DFT results

Compound  Space group  System  Method  Remark  Result  measured
tetragonal Ag2La3Ni  #123  -  GGA-PBEsol  -  elastic tensor component C33 78.01 GPa; elastic tensor component C44 8.94 GPa; Poisson's ratio (Hill) 0.414; polycrystalline longitudinal elastic wave velocity vl 3.123 km/s; S-wave velocity of the polycrystalline material 1.198 km/s; Debye characteristic temperature from elastic data 139.3 K  -
monoclinic ordered Mg0.5Zn0.5SiAs2  #7  -  DFT-LDA  -  reciprocal of the direction-averaged inverse hole effective mass 0.228 m_e; mixing energy relative to MgSiAs2 and ZnSiAs2 in the Pna21 structure 9.811 meV atom⁻¹  -
hexagonal BrHOPb  #186  -  vdW-DF2  -  volume per atom 22 Å^3/atom  -
tetragonal InMg4Zn3  #123  -  HSE06 hybrid DFT  -  calculated bandgap 0.0 eV  -
MnCoNiZn  F-43m  -  MS-PBEl  -  density of states within about 0.2 eV of the Fermi energy 0.599 states/eV per atom; average Fermi velocity 2.877 10⁵ m/s; electron spin polarization in an energy window around EF 9.45 %; maximum spin magnetic moment on a single atom 3.196 Bohr magnetons  -
tetragonal GaPd2Pt  #123  -  PET-MAD-S 1.6 (machine-learned potential)  -  E_form -0.5 eV/atom  -
trigonal Br6IrK2Li  #164  -  HSE06 hybrid DFT  doubtful: it includes the strain energy of another functional's geometry  E_form -1.3 eV/atom  -
hexagonal LaPtSb  #194  -  GGA-PBEsol  -  lowest zone-center optical phonon frequency (negative if imaginary) -55.35 cm-1  -
tetragonal Cu4LaRh2  #139  -  GGA-PBEsol  -  resistivity ρ at 300 K 37 μΩ-cm  -
CsTaO3  Pm-3m  -  HSE06 hybrid DFT  -  volume per atom 14 Å^3/atom  -
rhombohedral CsIO3 (caesium iodate)  #160  -  HSE06 hybrid DFT  -  calculated bandgap 4.5 eV  band gap = 4.2 eV (powder)
orthorhombic SbTeZn2  #38  -  r2SCAN meta-GGA  -  density of states within about 0.2 eV of the Fermi energy 0.300 states/eV per atom; average Fermi velocity 8.917 10⁵ m/s; ħω_p (directional average) 5.368 eV; mean ρ0 × λ over crystal directions 16.52 10⁻¹⁶ Ω m²  -
monoclinic Cs2O2S2W  #15  biaxial ε∥ = -1.5%, (001) plane  r2SCAN meta-GGA  -  calculated bandgap 3.0 eV  -
tetragonal AuCd2GaTe4  #121  -  HSE06 hybrid DFT  -  E_form -0.5 eV/atom  -
cubic OSnZr3  #221  -  HSE06 hybrid DFT  -  lowest zone-center optical phonon frequency (negative if imaginary) 95.80 cm-1  -
monoclinic Ca4CdSe6Sr  #12  -  SCAN  -  calculated minimum direct band gap 2.471 eV  -